Benchmark for thortveitite-type Cd2As2O7 (C2/m)

Volume: lab: 13.55 Å³/atom (293 K, diffraction) | calculated: PET-OMat-S+D3(BJ) (machine-learned potential) 14.13 Å³/atom; r²SCANh 13.66 Å³/atom; HSE06 13.86 Å³/atom; CHGNet 0.3.0 (machine-learned potential) 14.48 Å³/atom; PBEsol 13.88 Å³/atom; PBE0 13.84 Å³/atom; MACE-MPA-0 (machine-learned potential) 14.53 Å³/atom; MACE-MPA-0+D3(BJ) (machine-learned potential) 14.18 Å³/atom; LDA 13.38 Å³/atom; PBE 14.42 Å³/atom; PBE+D3 14.27 Å³/atom; r2SCAN 13.76 Å³/atom; revPBE+D3(BJ) 14.19 Å³/atom; r²SCAN+rVV10 13.6 Å³/atom